First-principles data

Compound  Symmetry  experimental value  Functional  Cell volume per atom [Å³ per atom]
Na3In3TcO8  R-3m  -  r2SCAN  13.0
trigonal Ca3Co2Cu2As4  P-3m1  -  r2SCAN  19.4
triclinic Ga4Al2Sn  P-1  -  r2SCAN  18.9
NiAgBi2  P-3m1  -  r2SCAN  22.6
monoclinic Zr3NiBi  P21/m  -  r2SCAN  21.3
orthorhombic C5H4INO  Pna21  volume 13.10 Å³/atom (100 K, diffraction)  r2SCAN+rVV10  12.8
tetragonal EuIrSi3  I4mm  -  r2SCAN  17.6
cubic ZrCo2Zn20  Fd-3m  -  r2SCAN  14.0